We ran r2SCAN on a (010) film of Ba3Cu2O5 (about 8 Å thick (on the ordered crystal's own axes), with Pb for the outermost Ba) (remark: doubtful: the gap is so narrow that the bands may be crossed or inverted) and found that its theoretical bandgap is 0.12 eV.
We ran PBEsol on the (111) surface plane of Pt3Yb (Pm-3m, cubic) (9.3 Å thick film) and found that its theoretical bandgap is 0.00 eV.
When the (10-10) surface plane of CuAu5 (P-62m, hexagonal) (8.5 Å thick film) is calculated with HSEsol, the theoretical bandgap is 0.00 eV.
When the (001) surface plane of Sn4Ag2Au (C2/m, monoclinic) (16.6 Å thick film) is calculated with r2SCAN, the theoretical bandgap is 0.00 eV.
We ran PBEsol on Co4Zn4Sn2SiGe (Imm2) and found that its theoretical bandgap is 0.00 eV.
We ran HSE06+D3(BJ) on ZrS2 (Cmc21) and found that its theoretical bandgap is 1.77 eV. Experiment gives ZrS2 (1T octahedral layered, P-3m1) a band gap of 1.68 eV.
When ZnCaSe2 (Cmmm, orthorhombic) is calculated with PBEsol, the theoretical bandgap is 1.67 eV.
We ran HSE06 on the (11-20) surface plane of FeNaH3 (P6_3/mmc, hexagonal) (7.5 Å thick film) and found that its theoretical bandgap is 0.00 eV.
When Au3Ag2In (P-6m2) is calculated with r2SCAN, the theoretical bandgap is 0.00 eV.
When MgCaGe (P4/nmm, tetragonal) is calculated with GW (G0W0 from HSE06), the theoretical bandgap is 0.62 eV.
We ran r²SCAN+rVV10 on the (110) surface plane of Mn4YSi2 (Cmmm, orthorhombic) (14.7 Å thick film) and found that its theoretical bandgap is 0.00 eV.
When the (11-20) surface plane of ZrLiSe2 (P-3m1, trigonal) (11.0 Å thick film) is calculated with LDA, the theoretical bandgap is 0.00 eV.
We ran HSE06 on the (100) surface plane of Al3Ti2 (I4/mmm, tetragonal) (5.6 Å thick film) and found that its theoretical bandgap is 0.00 eV.
When the (100) surface of LuCuO3 (Pnma) (6.1 Å film) is calculated with HSE06, the theoretical bandgap is 1.81 eV.
We ran HSE12s on WNb2Si2 (P4/mbm, tetragonal) and found that its theoretical bandgap is 0.00 eV.
When the (100) surface plane of Zr2Ge (I4/mmm, tetragonal) (5.8 Å thick film) is calculated with optPBE-vdW, the theoretical bandgap is 0.00 eV.
When NaLiB12C2 (Pm) is calculated with AM05, the theoretical bandgap is 1.45 eV.
When Zr5HfS2Se10 (P1, triclinic) is calculated with GW (G0W0 from r²SCAN), the theoretical bandgap is 1.24 eV.
We ran HSE06@PBE on Na2BrCl (P4/mmm, tetragonal) and found that its theoretical bandgap is 5.78 eV.
We ran GW (G0W0 from r²SCAN) on a sheet of ScSCl (Pmmn) (3 layers) and found that its theoretical bandgap is 4.03 eV.
When a 2D sheet of TaHf2S3Se3 (R3, rhombohedral) (1 layer thick) is calculated with HSEsol+SOC, the theoretical bandgap is 0.00 eV.
We ran r2SCAN on CrP (C2/c, monoclinic) and found that its theoretical bandgap is 0.00 eV.
When ScSe2 (P-1, triclinic) is calculated with HSE06+D3, the theoretical bandgap is 1.77 eV.
We ran HSE06 on a (110)-oriented slab of IrMoTaTi (~9 Å thick, outermost Ir replaced by Co) and found that its theoretical bandgap is 0.00 eV.
When the (110) surface of SrCa3Zn2 (P4mm) (7.9 Å film) is calculated with HISS, the theoretical bandgap is 0.00 eV.
We ran HSE12s on Nb4SiBi2 (I4/mcm, tetragonal) and found that its theoretical bandgap is 0.00 eV.
We ran HSE06 on CdZnMg4O6 (Pm, monoclinic) and found that its theoretical bandgap is 3.75 eV.
When the (10-10) surface of Hf2AlB6 (P6/mmm) (9.2 Å film) is calculated with optB88-vdW, the theoretical bandgap is 0.00 eV.
When Pd2Pt2La4As3P (Imm2, orthorhombic) is calculated with HSE06, the theoretical bandgap is 0.00 eV.
When C54 Al2Ru is calculated with HSE12, the theoretical bandgap is 0.80 eV. Experimentally, Al2Ru (Fddd) has a band gap of 0.3 eV (polycrystal, 95% dense, Arrhenius fit of resistivity above 500 K).
When the (110) surface plane of NH4At (P-43m, cubic) (9.2 Å thick film) is calculated with HISS, the theoretical bandgap is 3.53 eV.
When the (10-10) surface plane of PtCaGe (P-62m, hexagonal) (12.1 Å thick film) is calculated with r2SCAN, the theoretical bandgap is 0.00 eV.